{"formula": "U4Co3Ni", "sg": "R3m", "xc": "r2SCAN meta-GGA", "formation energy [eV atom⁻¹]": -0.22}
{"formula": "NbSeF2", "sg": "Immm", "xc": "r2SCAN+rVV10", "formation energy [eV atom⁻¹]": -2.36}
{"formula": "LaMn3AlN4 (lanthanum manganese aluminum nitride)", "sg": "P2/m", "xc": "r2SCAN meta-GGA", "formation energy [eV atom⁻¹]": -0.99}
{"formula": "NiCuAuSe (nickel copper gold selenide)", "sg": "Immm", "case": "ISPIN = 1", "xc": "r2SCAN+rVV10", "formation energy [eV atom⁻¹]": -0.14}
{"formula": "intermetallic HfNi3", "sg": "Pm-3m", "case": "ISPIN = 1", "xc": "r2SCAN meta-GGA", "formation energy [eV atom⁻¹]": -0.47, "observed": "HfNi3 (P63/mmc): formation enthalpy -200 kJ/mol"}
{"formula": "YCu5S4 (yttrium copper sulfide)", "sg": "Pna2_1", "xc": "r2SCAN+rVV10", "formation energy [eV atom⁻¹]": -0.75}
{"formula": "Co3SnSi (cobalt tin silicide)", "sg": "P-6m2", "xc": "r2SCAN meta-GGA", "formation energy [eV atom⁻¹]": -0.07}
{"formula": "Ag2CuPO4", "sg": "P21", "xc": "r2SCAN+rVV10", "formation energy [eV atom⁻¹]": -1.33}
{"formula": "Sr2FeAuS4", "sg": "P4/mmm", "xc": "r2SCAN meta-GGA", "formation energy [eV atom⁻¹]": -1.24}
{"formula": "NiAu4S3 (nickel gold sulfide)", "sg": "Pm", "xc": "r2SCAN+rVV10", "formation energy [eV atom⁻¹]": -0.14}
{"formula": "CoSbO3", "sg": "P-3", "xc": "r2SCAN+U+rVV10", "formation energy [eV atom⁻¹]": -1.44}
{"formula": "MgMn2MoO6", "sg": "R3", "xc": "r2SCAN+U", "formation energy [eV atom⁻¹]": -2.21}
{"formula": "Cd3NiCr8S16", "sg": "Cc", "xc": "r2SCAN meta-GGA", "formation energy [eV atom⁻¹]": -0.97}
{"formula": "La2BiS5 (lanthanum bismuth sulfide)", "sg": "P2_1/m", "xc": "r2SCAN+rVV10", "formation energy [eV atom⁻¹]": -1.74}
{"formula": "Hf2Mn3Al", "sg": "P63/mmc", "xc": "r2SCAN meta-GGA", "formation energy [eV atom⁻¹]": -0.29}
{"formula": "TiMnSi (titanium manganese silicide)", "sg": "P-62m", "xc": "r2SCAN meta-GGA", "formation energy [eV atom⁻¹]": -0.67}
{"formula": "Lu3InO", "sg": "Pm-3m", "xc": "r2SCAN meta-GGA", "formation energy [eV atom⁻¹]": -1.45}
{"formula": "Ga3In2Cu3P2S6", "sg": "I-42m", "xc": "r2SCAN+rVV10", "formation energy [eV atom⁻¹]": -0.60}
{"formula": "Cu2RhTiO6 (copper rhodium titanium oxide)", "sg": "P-1", "xc": "r2SCAN meta-GGA", "formation energy [eV atom⁻¹]": -1.51}
{"formula": "CuMn2P3O12", "sg": "P-1", "xc": "HSE06 hybrid DFT", "formation energy [eV atom⁻¹]": -1.95}
{"formula": "NiTiMoO6", "sg": "Pbcn", "xc": "r2SCAN+U", "formation energy [eV atom⁻¹]": -2.26}
{"formula": "IrTeF7", "sg": "P21/m", "xc": "r2SCAN+rVV10", "formation energy [eV atom⁻¹]": -1.88}
{"formula": "ZrRuF8", "sg": "P2/m", "xc": "r2SCAN+rVV10", "formation energy [eV atom⁻¹]": -2.99}
{"formula": "W6B (tungsten boride)", "sg": "Fmmm", "xc": "r2SCAN meta-GGA", "formation energy [eV atom⁻¹]": 0.08}